[PBEsol] SrCuGe3 [I4mm] (remark: without LO-TO splitting): highest-frequency Γ mode without LO–TO splitting = 223 1/cm
[vdW-DF-C09] Cu3Se3TaTe [R3m, rhombohedral]: volume per atom = 23 Å3/atom
[HSE06] Be3S7SeZn5 [P3m1, trigonal]: calculated energy gap = 3.2 eV
[r2SCAN] C4NbTi3 [R-3m, rhombohedral]: ΔH_f = -1.0 eV per atom
[MS0] CaHf2O6Sr [Imm2, orthorhombic]: volume per atom = 13 Å3/atom
[PBEsol] AsIn2LiS2 [I-4m2, tetragonal] (remark: without LO-TO splitting): highest-frequency Γ mode without LO–TO splitting = 377 1/cm
[HSE06] Ag4Al3 [Immm, orthorhombic], -2% biaxial strain in the (001) plane: calculated energy gap = 0.0 eV
[MACE-MPA-0 (machine-learned potential)] In2N7Sc3Y2 [R3m, rhombohedral]: ΔH_f = -1.2 eV per atom
[r²SCAN-L] OTi6 [P-31m, trigonal], +2.4% uniaxial strain along [0001]: volume per atom = 15 Å3/atom; vs expt.: unstrained OTi6 (P-31m): volume = 15.43 Å³/atom (diffraction)
[N12-SX] Br5Cs2MoO [I4mm, tetragonal], +3% biaxial strain in the (001) plane, other dimensions held: max. atomic spin moment m_s = 0.869 Bohr magnetons
[PBEsol] Al4Ga3N8Sc [P3m1, trigonal]: CBM effective mass = 1.02 m₀
[PET-OMat-S (machine-learned potential)] Ge4IrMn2RuY2 [C222, orthorhombic]: volume per atom = 18 Å3/atom
[r²SCAN+SOC] Cu3Sc4 [R-3m, rhombohedral]: mean density of states in a window of roughly ±0.2 eV centred on E_F = 0.811 states/eV per atom
[HSE06] AlGaO12Sc2W2 [P-3, trigonal]: ΔH_f = -2.6 eV per atom
[HSE06] Pd2ScZn3 [P4mm, tetragonal]: mean density of states in a window of roughly ±0.4 eV centred on E_F = 0.326 states/eV per atom
[PBEsol] CdSSe3Sn3 [R3m, rhombohedral]: a-axis lattice constant = 4.131 Å, cell length c = 40.07 Å, volumetric mass density = 6.203 g/cc, average nearest-neighbour interatomic distance = 2.883 Å
[PET-OMat-S (machine-learned potential)] KNa3S2 [P-4m2]: bulk modulus B = 24 GPa
[HSE06] As2Cd3PRbZn [Pmm2, orthorhombic]: volume per atom = 26 Å3/atom
[mBJ] CdMg2S4Zn [R3m, rhombohedral]: CBM effective mass = 0.30 m₀
[PBEsol] SrYIr4 [F-43m]: mean density of states in a window of roughly ±0.2 eV centred on E_F = 0.920 states/eV per atom, modulus of rigidity (Hill average) = 69.42 GPa, isotropic Young's modulus in the Voigt–Reuss–Hill (VRH) scheme = 185.9 GPa, c11 = 266.7 GPa, c12 = 155.1 GPa, c44 = 80.36 GPa
[r2SCAN] BaCaF8Sn [Cm, monoclinic]: ΔH_f = -3.5 eV per atom
[vdW-DF3-opt2] Cu2In2S3Te [C2, monoclinic]: volume per atom = 23 Å3/atom
[r2SCAN] Hf4InAl [P-6m2], on the lattice of Sc4InAl: phonon-induced electrical resistivity parallel to the basal plane at 300 K = 83.66 μΩ-cm, e-ph resistivity at 300 K (I ∥ c) = 51.44 μΩ-cm, dimensionless electron–phonon coupling λ_el-ph = 0.579, electron mean free path λ (300 K) = 2.383 nm
[MACE-MPA-0 (machine-learned potential)] ordered Ta0.5Nb1.5Mn [Fmm2, orthorhombic]: ΔH_f = 0.0 eV per atom